- monoclinic ordered MoSe0.5Te1.5 in Pm, -3% axial strain in the [100] direction: vdW-DF2 average volume per atom 28.3 Å^3/atom
- monoclinic Au2 Cl1 Cs3 H1 Rb1 in Pm: GGA-PBEsol (remark: doubtful) harmonic mean of the directional hole effective masses 0.917 m_e
- cubic Au1 Pt6 Sb1 in Fm-3m: HSE average volume per atom 16.0 Å^3/atom
- tetragonal Ba1 Ca1 H2 N2 in I41md: r²SCAN volumetric mass density 3.906 g cm⁻³, mean nearest-neighbor separation 1.488 angstrom, a-axis length 5.390 angstrom, c-axis lattice parameter 12.14 angstrom, mean interatomic distance between barium and its 10 nearest neighbouring atoms 2.751 angstrom, mean interatomic distance between calcium and its 10 nearest neighbouring atoms 2.664 angstrom
- ZrGeO4 in Cmmm, -2.25% biaxial strain in the (010) plane, other dimensions held: revM11 calculated minimum direct energy gap 9.213 eV
- hexagonal C1 Ge1 Si2 in P63mc, -2.25% equibiaxial strain in (0001): HSE DOS within ~0.2 eV of EF 0.156 states/eV per atom
- ilmenite CdSnO3 in R-3, +0.75% axial strain in the [11-20] direction: MACE-MPA-0 (machine-learned potential) E_strained − E_unstrained 0.372 meV per atom, uniaxial stress σ (positive in tension) 1.184 GPa
- tetragonal Cd1 Cl3 Cs2 I1 in I4mm: r2SCAN+D3(BJ) (remark: doubtful: it includes the strain energy of another functional's geometry) ΔHf -1.89 eV per atom
- trigonal Ag1 Al2 Au2 La1 in P-3m1: r²SCAN ρ(300 K) 21.3 μΩ-cm
- orthorhombic Ag1 Al3 in Pmmm, lattice fixed to that of NiAl3: GGA-PBEsol lowest optical phonon frequency at Γ (imaginary shown as negative) 144.5 cm⁻¹
- cubic Bi1 Cu4 Pd1 in F-43m: WC calculated band gap Eg 0.00 eV
- NbCoSn in F-43m: r²SCAN volumetric mass density 8.620 g cm⁻³, mean nearest-neighbor separation 2.568 angstrom, a-axis length 5.929 angstrom, ⟨d⟩ from the Nb site to its 4 NNs 2.568 angstrom; vs lab value: density 8.51 g/cm³ (half-Heusler, polycrystal, 99.86% dense, spark plasma sintered, Archimedes), a = 5.952 Å (diffraction)
- cubic Ag1 B1 C4 N4 in P-43m, -2% axial strain in the [001] direction: GGA-PBEsol lowest optical phonon frequency at Γ (imaginary shown as negative) 52.93 cm⁻¹, mean electronic dielectric constant ε∞ 2.635, directionally averaged long-wavelength refractive index 1.623, Δn (ne − no) -0.015
- Ta2TiFe3Co3Si3 in Imm2: r²SCAN net magnetic moment μ 0.42 μB/atom
- rhombohedral As1 F6 K1 in R-3, lattice fixed to that of KPF6: HSE calculated band gap Eg 8.29 eV
- orthorhombic Ag1 Al2 La1 Pt2 in Cccm: r2SCAN+SOC average volume per atom 18.8 Å^3/atom